Fe2PtNi [Pmmm]; SCAN; density of states within about 0.2 eV of the Fermi energy: 0.589 states/eV per atom; average electron speed at the Fermi level: 4.743 10⁵ m/s; spin polarization near the Fermi level: -49.82 %; largest local magnetic moment (spin contribution): 3.027 μ_B
Ti3VO8 [Cm], +2% biaxial strain in the (001) plane, other dimensions held; DFT-PBEsol; average nearest-neighbour interatomic distance: 1.855 angstrom; shortest V–neighbor distance in the first coordination shell: 1.790 angstrom; longest V bond length in the first coordination shell: 2.125 angstrom
β-HgS [F-43m]; DFT-PBEsol (remark: doubtful); average nearest-neighbour interatomic distance: 2.548 angstrom; avg. NN distance at the Hg site (4 neighbors): 2.548 angstrom
zinc(II) chloride [C2/m]; rev-vdW-DF2; calculated density: 3.552 g/cc; average nearest-neighbour interatomic distance: 2.473 angstrom; length of lattice vector a: 6.169 angstrom; lattice parameter b: 3.562 angstrom; lattice constant c: 6.157 angstrom; cell angle beta (conventional cell): 109.7 degrees; vs experiment: ZnCl2 (phase not stated): density = 2.9 g/cm³ (298 K)
HfNb4C5 [R-3m]; vdW-DF-C09 (remark: doubtful: it includes the strain energy of another functional's geometry); formation energy from the elements: -0.8 eV atom⁻¹
lead monoselenide, freestanding sheet, -0.5% uniaxial strain in its plane, at right angles to a shortest lattice vector; hybrid DFT (HSE06); E_vac − E_VBM: 4.6 eV
Ba2Au2CS [P-6m2]; hybrid DFT (HSE06); calculated band-gap energy: 0.0 eV
In2NP [P-6m2]; rev-vdW-DF2; calculated density: 5.295 g/cc; average nearest-neighbour interatomic distance: 2.331 angstrom; length of lattice vector a: 4.037 angstrom; lattice constant c: 6.102 angstrom; avg. NN distance at the In site (3 neighbors): 2.331 angstrom
cubic rubidium copper trifluoride; CHGNet 0.3.0 (machine-learned potential); volume per atom: 14 Å^3/atom
CdCl2 [R-3m], +4.5% shear strain between [0001] and [1-100]; HSE06@PBE; calculated direct band gap: 4.900 eV; vs experiment: unstrained CdCl2 (R-3m): band gap = 6.4 eV (single crystal, near-normal-incidence reflectance)
BAlN2 [P3m1]; DFT-PBEsol; volume per atom: 8 Å^3/atom
GST-124, freestanding sheet, +1% uniaxial strain in its plane, at right angles to a shortest lattice vector, other dimensions held; PET-OMAD-S (machine-learned potential); E_strained − E_unstrained: 0.394 meV/atom; uniaxial stress (tension positive): 0.594 N/m